We ran PBE+D3(BJ) on trigonal ordered AgGaS0.5Se1.5 (space group P3m1, #156) (keeping the In2Ga2SSe3 lattice) and found that its mean distance to the nearest neighbour is 2.454 Å and its mean distance from the Ag site to its 4 nearest neighbours is 2.427 Å.
Experimentally, unstrained BaCu2S2 (Pnma) has a volume of 19.51 Å³/atom (diffraction). When BaCu2S2 (space group I4/mmm) (-1% uniaxial strain along [100]) is calculated with PET-MAD-S 1.6 (machine-learned potential), the volume is 18.9 Å³ per atom.
When rhombohedral CuNbS3 (space group R3c, #161) is calculated with MACE-MPA-0+D3(BJ) (machine-learned potential), the volume is 17.8 Å³ per atom.
We ran DFT (PBEsol) on trigonal ordered W0.5Mo0.5N (space group P3m1, #156) (P3m1 ordering, 12% unlike pairs) and found that its formation energy is -0.51 eV per atom.
When tetragonal Na3V6N11 (space group P4bm, #100) (+3.6% biaxial strain parallel to (100), zero out-of-plane strain) is calculated with DFT (PBEsol), the mean electron effective mass is 1.42 electron masses.
When ScN (space group P63/mmc) is calculated with DFT (PBE), the hole mass (harmonic mean over directions) is 0.342 m_e.
When rhombohedral Ge2C3 (space group R-3m, #166) (4.5 GPa) is calculated with DFT (r2SCAN), the density of states within about 0.2 eV of the Fermi level is 0.158 states/eV per atom.
When Mg7Ti (space group P-6m2) (-0.75% biaxial strain in the (0001) plane) is calculated with SevenNet-l3i5 (machine-learned potential), the energy relative to the unstrained cell is 0.623 meV/atom and the mean in-plane stress, positive in tension is -0.612 GPa.
When NbSeTe (space group P-6m2) (on the lattice of ReSeTe) is calculated with PBE+D3(BJ), the density of states within about 0.2 eV of the Fermi level is 1.092 states/eV per atom.
We ran GFN1-xTB (tight binding) on GeSi5 (space group P-6m2) and found that its volume is 22.4 Å³ per atom.
When monoclinic Nb3NiSi4 (space group Pm, #6) is calculated with DFT (PBEsol), the formation energy is -0.51 eV per atom.
We ran GFN1-xTB (tight binding) on willemite-II Si3N4 (space group I-43d) (+1.2% uniaxial strain along [111]) and found that its energy relative to the unstrained cell is 1.509 meV/atom and its uniaxial stress, positive in tension is 3.860 GPa.
We ran PBE+D3(BJ) on Ag2CoGeO4 (space group P-3m1) and found that its elastic constant C33 is 52.52 GPa and its elastic constant C44 is 3.13 GPa.
When hexagonal ordered Sn0.25Ge0.75 (space group P6_3mc, #186) is calculated with DFT (r2SCAN), the lowest optical phonon at the zone centre (negative if imaginary) is 41.50 cm⁻¹.
We ran rev-vdW-DF2 on tetragonal ordered Mg0.5Cd0.5GeO2 (space group P4mm, #99) and found that its formation energy is -1.47 eV per atom.
When tetragonal HfNbGe2O8 (space group I-4m2, #119) is calculated with optB88-vdW (remark: doubtful), the density of states within about 0.4 eV of the Fermi level is 0.303 states/eV per atom.
We ran DFT (PBEsol) on hexagonal InBiS2 (space group P-6m2, #187) (6 GPa) and found that its volume is 23.8 Å³ per atom.
We ran DFT (r2SCAN) on orthorhombic CaZn3O4 (space group Amm2, #38) (remark: doubtful) and found that its hole mass (harmonic mean over directions) is 0.844 m_e.
Measurements on InP (F-43m) find a shear modulus of 33 GPa and a Young's modulus of 86 GPa. We ran DFT-LDA on rock-salt InP and found that its density of states within about 0.2 eV of the Fermi level is 0.516 states/eV per atom, its mean Fermi velocity is 7.828 10⁵ m/s, its shear modulus (Hill average) is 42.86 GPa, its Young's modulus (Hill average) is 110.9 GPa, its elastic constant C11 is 182.9 GPa and its elastic constant C12 is 43.10 GPa.
We ran MACE-MPA-0 (machine-learned potential) on berlinite (AlPO4) (space group P3121) (-2.4% biaxial strain in the (11-20) plane) and found that its energy relative to the unstrained cell is 3.587 meV/atom and its mean in-plane stress, positive in tension is -1.758 GPa.
We ran SevenNet-0 (machine-learned potential) on trigonal AlNO4 (space group P3_121, #152) and found that its shear modulus (Hill average) is 34.63 GPa, its Young's modulus (Hill average) is 87.32 GPa, its elastic constant C11 is 80.60 GPa, its elastic constant C12 is 34.36 GPa, its elastic constant C13 is 44.76 GPa and its elastic constant C33 is 178.2 GPa.
When WZrSeTe3 (space group P3m1) (-2.25% uniaxial strain along [1-100]) is calculated with rev-vdW-DF2, the lattice constant a is 3.602 Å, the lattice constant c is 13.85 Å, the density is 7.747 g/cm³, the mean distance to the nearest neighbour is 2.739 Å, the shortest distance from Te to its first shell of neighbours is 2.741 Å and the longest distance from Te to its first shell of neighbours is 2.943 Å.
We ran PBE+D3(BJ) on monoclinic NbWSe4 (space group C2/m, #12) (+2% biaxial strain parallel to (100), zero out-of-plane strain) (remark: doubtful) and found that its density of states within about 0.4 eV of the Fermi level is 0.462 states/eV per atom.
We ran DFT (PBEsol) on tetragonal CuAgAl2Se4 (space group I-4, #82) (+2% biaxial strain parallel to (001), zero out-of-plane strain) and found that its hole mass (harmonic mean over directions) is 0.321 m_e, its energy relative to the unstrained cell is 7.643 meV/atom and its mean in-plane stress, positive in tension is 2.632 GPa.